{"compound": "FrLi2P", "space_group": "Pmmn", "method": "PBEsol", "mean atomic volume [Å³ per atom]": 24.8}
{"compound": "Ba3LiZn2Cd3Ga6", "space_group": "C2", "method": "PET-OMAD-S (machine-learned potential)", "mean atomic volume [Å³ per atom]": 23.0}
{"compound": "PtSn2V2Se10", "space_group": "Cm", "method": "rVV10", "remark": "doubtful", "mean atomic volume [Å³ per atom]": 23.9}
{"compound": "Fe2Ir", "space_group": "C2/m", "method": "r²SCAN", "mean atomic volume [Å³ per atom]": 12.9}
{"compound": "Sc2Mo2C3", "space_group": "P-1", "method": "PBEsol", "mean atomic volume [Å³ per atom]": 12.7}
{"compound": "NiAl2Ru2", "space_group": "P4/m", "method": "PBEsol", "mean atomic volume [Å³ per atom]": 12.7}
{"compound": "Cu7Ge", "space_group": "Immm", "method": "r2SCAN+rVV10", "mean atomic volume [Å³ per atom]": 11.7}
{"compound": "IrRh", "space_group": "Pmmn", "method": "PBEsol", "mean atomic volume [Å³ per atom]": 13.8}
{"compound": "MgY2MnB", "space_group": "P4/mmm", "method": "r²SCAN", "mean atomic volume [Å³ per atom]": 22.1}
{"compound": "ordered SnSe0.25S0.25Te0.5", "space_group": "Pm", "method": "optB88-vdW", "mean atomic volume [Å³ per atom]": 31.4}
{"compound": "Sc2Co3Ge", "space_group": "P63/mmc", "method": "SevenNet-0 (machine-learned potential)", "mean atomic volume [Å³ per atom]": 14.2}
{"compound": "Y4PtCu3", "space_group": "Pmm2", "method": "r2SCAN+rVV10", "mean atomic volume [Å³ per atom]": 21.5}
{"compound": "Ti8Co7Ir", "space_group": "I4/mmm", "method": "PET-OMat-S (machine-learned potential)", "mean atomic volume [Å³ per atom]": 13.6}
{"compound": "YAuSi", "space_group": "P-6m2", "method": "r²SCAN", "mean atomic volume [Å³ per atom]": 20.8, "experimental value": "YAuSi (P63mc): volume 20.03 Å³/atom (diffraction)"}
{"compound": "BaBiS2F", "space_group": "P4/nmm", "method": "r²SCAN", "mean atomic volume [Å³ per atom]": 24.9}
{"compound": "Sc6Mn3AlGa2C3", "space_group": "C2/m", "method": "PBEsol", "mean atomic volume [Å³ per atom]": 14.8}
{"compound": "Mg3La3Ir2Au", "space_group": "P-62m", "method": "r²SCAN", "mean atomic volume [Å³ per atom]": 23.2}
{"compound": "ordered Al0.5Ga0.5GeSe", "space_group": "P2/m", "method": "LDA", "mean atomic volume [Å³ per atom]": 23.4}
{"compound": "Hf3S4Se2", "space_group": "P31m", "method": "HSE06+D3", "mean atomic volume [Å³ per atom]": 23.7}
{"compound": "ordered Hf0.75Ti0.25O2", "space_group": "Immm", "method": "PBEsol", "mean atomic volume [Å³ per atom]": 11.8}
{"compound": "Ni5Al3", "space_group": "Cmmm", "method": "PBEsol", "mean atomic volume [Å³ per atom]": 11.3}
{"compound": "Mg2Ag3PdAl4", "space_group": "P1", "method": "MACE-MPA-0 (machine-learned potential)", "remark": "doubtful", "mean atomic volume [Å³ per atom]": 17.5}
{"compound": "Sr2Pd5AuGa2", "space_group": "P4mm", "method": "r²SCAN", "mean atomic volume [Å³ per atom]": 20.1}
{"compound": "Co3PtNi2", "space_group": "C2/m", "method": "PET-OMat-S (machine-learned potential)", "mean atomic volume [Å³ per atom]": 11.8}
{"compound": "EuHg", "space_group": "Pm-3m", "method": "r²SCAN", "mean atomic volume [Å³ per atom]": 28.9, "experimental value": "volume 29.21 Å³/atom (diffraction)"}
{"compound": "Sc2Se2Te", "space_group": "Cm", "method": "rVV10", "mean atomic volume [Å³ per atom]": 26.3}
{"compound": "AgF3", "space_group": "Pnma", "method": "PBEsol", "mean atomic volume [Å³ per atom]": 16.2}
{"compound": "ordered Mg1.5Cd0.5Cu3Ga", "space_group": "P3m1", "method": "SevenNet-l3i5 (machine-learned potential)", "mean atomic volume [Å³ per atom]": 15.0}
{"compound": "MgZnTi2O6", "space_group": "R3", "method": "rigid-ion Morse (force field)", "mean atomic volume [Å³ per atom]": 10.5}
{"compound": "Cs2PbCl2Br2", "space_group": "I4/mmm", "method": "PET-MAD-S 1.6 (machine-learned potential)", "mean atomic volume [Å³ per atom]": 41.4}
{"compound": "LaYGe3", "space_group": "Cmcm", "method": "r²SCAN", "mean atomic volume [Å³ per atom]": 23.6}
{"compound": "CaMgW2O8", "space_group": "I-4", "method": "r²SCAN", "mean atomic volume [Å³ per atom]": 12.0}